[r²SCAN] SnMgLi2S4 (P2/m, #10): mean atomic volume = 18.0 Å³ per atom
[BEEF-vdW] GaAlMgO4 (Imma, #74): mean atomic volume = 10.3 Å³ per atom
[HSE06] La3Cd2Sn2 (Immm): mean atomic volume = 31.1 Å³ per atom
[r²SCAN+rVV10] Hf2ZrSSe5 (P3m1, #156), at 0.5 GPa: mean atomic volume = 24.5 Å³ per atom
[LDA] CSi3 (Pmmn): mean atomic volume = 14.3 Å³ per atom
[HSE06] Sn5SSe3Te (I4mm, #107): mean atomic volume = 28.3 Å³ per atom
[LDA] Ti2MoAl (P4/mmm): mean atomic volume = 15.2 Å³ per atom
[LDA] ZnK2Cs2P2 (R-3m, #166): mean atomic volume = 34.8 Å³ per atom
[r²SCAN] In2B3P5 (Imm2, #44): mean atomic volume = 16.1 Å³ per atom
[vdW-DF3-opt1] B19 MoRh (Pmma): mean atomic volume = 14.4 Å³ per atom
[HSE06] Al2In2N3Sb (Pm, #6): mean atomic volume = 16.5 Å³ per atom
[LDA] Hg5PbSe2Te4 (Cm, #8), at 2 GPa: mean atomic volume = 31.5 Å³ per atom
[HISS] Li2CaBaP2 (P-3m1, #164): mean atomic volume = 21.9 Å³ per atom
[OFR2] ZnHfMg (I4mm, #107): mean atomic volume = 18.4 Å³ per atom
[PET-OMAD-S (machine-learned potential)] CuPdS2 (Pmna, #53): mean atomic volume = 17.8 Å³ per atom
[CHGNet 0.3.0 (machine-learned potential)] CrBaF6 (R-3m, #166), at 4 GPa: mean atomic volume = 13.8 Å³ per atom; vs experiment: CrBaF6 (R-3m) at ambient pressure: volume = 13.83 Å³/atom (diffraction)
[r²SCAN] Cu2YGeSi (I4mm, #107): mean atomic volume = 16.1 Å³ per atom
[PBEsol] Pb5Se4Te (R-3m), -1% biaxial strain in the (0001) plane: mean atomic volume = 29.1 Å³ per atom
[HSE06] SnAgY (F-43m, #216): mean atomic volume = 25.2 Å³ per atom
[HISS] lanthanum orthoarsenate (I4_1/amd, #141): mean atomic volume = 14.8 Å³ per atom
[r²SCAN] AuCsO2 (C2/m, #12): mean atomic volume = 20.8 Å³ per atom
[HSE06] Sc4Se3STe2 (C2, #5), -2% isotropic strain within the (010) plane: mean atomic volume = 25.9 Å³ per atom
[mBEEF] Ag3Sc2 (I4/mmm, #139), at 10 GPa: mean atomic volume = 17.6 Å³ per atom
[PET-OMAD-S (machine-learned potential)] AlCuPt2 (P4/mmm, #123): mean atomic volume = 13.6 Å³ per atom
[rVV10] SnCu2Cl6 (R3, #146), -3% isotropic strain within the (0001) plane: mean atomic volume = 22.6 Å³ per atom
[PBEsol] AlGaB2N4 (R3m, #160): mean atomic volume = 8.4 Å³ per atom
[r²SCAN] IrLaGe3 (I4mm, #107): mean atomic volume = 20.0 Å³ per atom
[r²SCAN] CaAl2Si2-type BaCd2As2 (P-3m1), at 1 GPa: mean atomic volume = 27.2 Å³ per atom
[PBEsol] AgSiSb (R3m): mean atomic volume = 27.7 Å³ per atom
[rVV10] GePTe3 (R-3, #148), -1.5% isotropic strain within the (0001) plane: mean atomic volume = 30.6 Å³ per atom
[HSE12s+SOC] Ru2Ni2Sr2Si3Ge (C2, #5): mean atomic volume = 17.5 Å³ per atom
[MACE-MPA-0 (machine-learned potential)] NaLi2YP2 (P-3m1): mean atomic volume = 18.1 Å³ per atom